Computed values

Formula  Symmetry  Case  Theory  Calculated bandgap [eV]  observed
RbOsF6  R-3m, rhombohedral  -  RS-DDH  6.42  -
Ga4Al2Sb3P3  P3m1, trigonal  -  PBEsol  0.00  -
ordered In0.6Ga0.4P0.4Sb0.6  C2, monoclinic  (010) biaxial strain, ε_∥ = +1.6%, ε_⊥ = 0  evGW@r2SCAN  0.65  -
ordered MgSe0.2Te0.8  I-4m2, tetragonal  lattice parameters set to Mg5STe4 values  TASK  4.21  -
hexagonal potassium antimonide  -  -  GW (G0W0@PBE)  0.83  band gap = 1.1 eV (hexagonal, Na3As type, n-type)
Sr3Sc4O9  R-3m  -  SCAN  3.21  -
Ca4Mg2BiAsSb2  Pm, monoclinic  -  HSE12s  1.01  -
chlorargyrite (silver(I) chloride)  -  -  WC  0.72  band gap = 3.0 eV
Y3Ru2Cu  P4/mmm  -  PBEsol+DMFT  0.00  -
BaLa2O4  Cmcm, orthorhombic  -  HSE06  4.04  -
CsIn5Bi2  P3m1, trigonal  -  HSE06  0.00  -
CdHgS2  P3m1  -  HISS  1.55  -
AgSn2  I4/mcm, tetragonal  lattice parameters set to AgIn2 values  HISS  0.00  -
33R-SiC  R3m  -  GFN1-xTB (tight binding)  2.27  band gap = 3.0 eV (33R)
triiron nitride  P6_322, hexagonal  -  PBEsol  0.00  -
Ca2NI  P6_3/mmc, hexagonal  (10-10)-plane biaxial strain: +1%  r2SCAN  2.75  -
ordered LuSBr0.5I0.5  Pmm2, orthorhombic  -  rVV10  2.40  -
InGaAs2  Cm  +1.5% biaxial strain in the (001) plane  HSE06  0.58  Ga0.5In0.5As (alloy): band gap = 0.8 eV (polycrystal, 100 K, direct, n = 5e16 to 2.5e18 cm-3, photoconductivity)
NaIF6  R-3, rhombohedral  -  vdW-DF-C09  3.87  -
ordered Cd0.25Mg0.75Se  Pmm2, orthorhombic  -  HSE06  2.90  -
SrO2  Cmcm  -1% uniaxial strain along [100]  B3LYP  4.71  -
ordered AlP0.5Sb0.5  R3m, rhombohedral  at 1 gigapascals  GW (G0W0@r2SCAN)  0.96  -
Hf2V3Mn  R-3m  -  r2SCAN  0.00  -
nitrogen  P6_3/mmc, hexagonal  -  rVV10  6.51  N2 (Pa-3): optical gap = 8.5 eV (film, 6 K, VUV absorption)